Calculated properties

| Formula | Symmetry | System | Functional | Remark | Result | lab value |
|---|---|---|---|---|---|---|
| V3PdHg8 | P4/mmm | on the lattice of V3PdZn8 | PBE | - | spin polarisation in the vicinity of the Fermi level 6.37 %; highest spin magnetic moment among all atomic sites 1.602 μB | - |
| Co5Pd2 | C2/m | +3% biaxial strain in the (100) plane | EAM (force field) | - | strain energy 17.53 meV atom⁻¹; avg. in-plane stress (+ = tension) 7.350 GPa | - |
| Na6SbBi | P-6m2 | -0.5% uniaxial strain along [1-100] | r2SCAN | - | strain energy 0.095 meV atom⁻¹; uniaxial normal stress (compression negative) -0.202 GPa | - |
| BeAl | Pm-3m | - | r2SCAN | doubtful: it includes the strain energy of another functional's geometry | ΔE (vs. P-6m2 phase) -62.60 meV atom⁻¹ | - |
| CsSnI2Br | P4/mmm | +2.4% biaxial strain in the (001) plane | revPBE | - | avg. in-plane stress (+ = tension) 0.770 GPa | - |
| PtNiSi2 | Pmc21 | - | PBE | - | longest Si bond length in the first coordination shell 2.770 angstrom | - |
| HfZrTi2N4 | Pmmm | +1.6% biaxial strain in the (010) plane, other dimensions held | MACE-MPA-0 (machine-learned potential) | without LO-TO splitting | ω_max(Γ) 530 1/cm | - |
| S | Pbam | -1% uniaxial strain along [001] | PBE+D3(BJ) | doubtful | lattice constant a 4.246 angstrom; b 7.707 angstrom | - |
| C5SiN8 | I-4 | - | LDA | - | theoretical energy gap 2.61 eV | - |
| PtSnTa2Se8 | P3m1 | - | HSE06 | - | theoretical energy gap 0.00 eV | - |
| WMo2 | Fmmm | - | SevenNet-0 (machine-learned potential) | - | lowest ω_opt(Γ) (< 0 if imaginary) 76.78 1/cm | - |
| HfSiO4 | Cmmm | - | PBEsol | - | atomic volume 10.2 A^3/atom | HfSiO4 (I41/amd): volume 10.73 Å³/atom (diffraction) |
| K5CuSb2 | R-3m | -1.2% biaxial strain in the (0001) plane | LDA | - | strain energy 1.559 meV atom⁻¹; avg. in-plane stress (+ = tension) -0.667 GPa | - |
| LiPd2Pb | Fm-3m | - | rSCAN | - | electronic DOS in a window of about ±0.2 eV centered on the Fermi energy 0.403 states/eV per atom; ⟨v_F⟩ 8.425 10⁵ m/s | - |
| Sr3Ir2S7 | C2/m | - | PBE | doubtful: it includes the strain energy of another functional's geometry | formation energy from the elements -0.95 eV atom⁻¹ | - |
| Zn2SSe | P3m1 | - | PBE | - | ε(0) 9.9 | - |
| RuNi2Si6 | P-3m1 | - | SCAN | - | atomic volume 13.5 A^3/atom | - |
| WMo3O12 | Pm | - | rVV10 | - | m_e* 0.96 m_e | - |
| Fe9PtPdNi | Amm2 | -3% biaxial strain in the (100) plane | PBEsol | - | atomic volume 11.7 A^3/atom | - |
| Li6ZnO4 | P42/nmc | +1.5% biaxial strain in the (001) plane, other dimensions held | HSE06@PBE | - | theoretical minimum direct band gap 5.127 eV | - |
| ReBiO4 | Cmcm | - | PBEsol | - | atomic volume 13.3 A^3/atom | volume 13.20 Å³/atom (diffraction) |
| 4H-Ge | P63/mmc | - | PET-OMat-S (machine-learned potential) | - | atomic volume 24.0 A^3/atom | Ge (Fd-3m): volume 22.64 Å³/atom (298 K, diffraction) |
| HgIn | R-3m | -1.2% biaxial strain in the (0001) plane | r2SCAN+SOC | - | atomic volume 24.9 A^3/atom | unstrained HgIn (R-3m): volume 24.34 Å³/atom (diffraction) |
| Ta4WVC6 | P3m1 | -3.6% biaxial strain in the (0001) plane | PBE | - | lattice constant a 3.016 angstrom; c 15.65 angstrom; density 13.88 g/cm3; average nearest-neighbor distance ⟨d_NN⟩ 2.164 angstrom; shortest V–X distance (X in the first shell) 2.105 angstrom; longest V bond length in the first coordination shell 2.105 angstrom | - |